Simulation summary

We ran AM05 on ordered CsI0.25Br0.75 [Im-3m] and found that its bulk modulus B0 is 13 GPa.
We ran r²SCAN on TaAsO5 [C2/c] and found that its computed band gap is 4.10 eV.
When PdAu(10-10) [R-3m] (6.5 Å thin film) is calculated with SevenNet-0 (machine-learned potential), the E_surf is 1.15 J/m2.
We ran GGA-PBEsol on Ba2Bi2O2Se3(0 1 0) [C2/m] (8.3 Å thin film) and found that its E_vac − E_CBM is 2.96 eV.
When N substituting for C (next to 6 Nb) in HfNbAlC [P-3m1] (1 in 8) is calculated with r²SCAN, the DOS within ~0.4 eV of EF is 0.338 states/eV per atom.
We ran PBE+D3(BJ) on substitutional Cl on the S site in TaMoS2Se2 [P-6m2] (1 in every 8 substituted) and found that its substitution energy E_sub is -0.47 eV.
We ran MACE-MPA-0 (machine-learned potential) on a neutral Ge-site vacancy in GeSi2O6 [C2] (36 atoms per supercell, pure elements as reference) and found that its formation enthalpy is 12.41 eV.
We ran PBE+D3(BJ) on a nanosheet of ordered WS1.5Se0.5 [Pmn21] (1 layer thick) and found that its computed band gap is 1.82 eV.
Experiment gives Ni (fcc, Fm-3m) a saturation moment per atom of 0.6 μB. We ran r²SCAN on hcp Ni [P63/mmc] and found that its magnetic moment is 0.74 μB per atom.
When the (0 1 0) facet of tin dioxide (SnO2) [Pbca] (4.8 Å thin film) is calculated with MACE-MPA-0 (machine-learned potential), the E_surf is 0.97 J/m2.
When CoNiGeSi(0 1 0) [Pmn21] (5.3 Å thin film) is calculated with GGA-PBEsol, the E_vac − EF is 4.76 eV.
Measurements on bulk Ta2O5 (Amm2) find a band gap of 4.0 eV (powder, diffuse reflectance). When the (0 1 0) facet of tantalum pentoxide (Ta2O5) [Cmmm] (19.7 Å thin film) is calculated with HSE06@PBE, the computed Eg^dir is 3.962 eV.
When In2AlP3(1 0 0) [I-4m2] (4.1 Å thin film) is calculated with HSE06@PBE, the ionization energy is 5.91 eV.
We ran GGA-PBE on Mo substituting for Ta in TaSi2 [P3112] (1 in 9) and found that its DOS within ~0.4 eV of EF is 0.300 states/eV per atom.
We ran HSE06@PBE on In2Al2S5O [C2] and found that its computed Eg^dir is 1.705 eV.
Experimentally, NbN (P-6m2) has a volume of 10.44 Å³/atom (diffraction). When WC-type NbN [P-6m2] is calculated with PET-OMAD-S (machine-learned potential), the mean atomic volume is 10.7 Å3/atom.